[PET-MAD-S 1.6 (machine-learned potential)] rock-salt indium(III) arsenide (space group Fm-3m): average volume per atom = 23.0 A^3/atom; vs lab value: InAs (F-43m): volume 27.79 Å³/atom (diffraction)
[GAM] PrIrGe (space group Pnma): net spin moment = 0.79 μB per atom